Computed values

LDA run on Pt3C [R-3c] finished: calculated band gap = 0.00 eV
HSE06 run on ordered In0.4Al0.6P [I-4m2, No. 119] finished: lowest optical phonon at the zone centre (negative if imaginary) = 62.71 cm⁻¹
PET-MAD-S 1.6 (machine-learned potential) run on KRb2InF4 [Pm, No. 6] finished: volume = 21.4 Å³/atom
MS-B86bl run on ε-molybdenum trioxide, uniaxial strain ε = +1.5% along [001] finished: calculated band gap = 2.16 eV [experimental value: unstrained MoO3 (orthorhombic alpha-MoO3, Pnma): band gap 3.2 eV]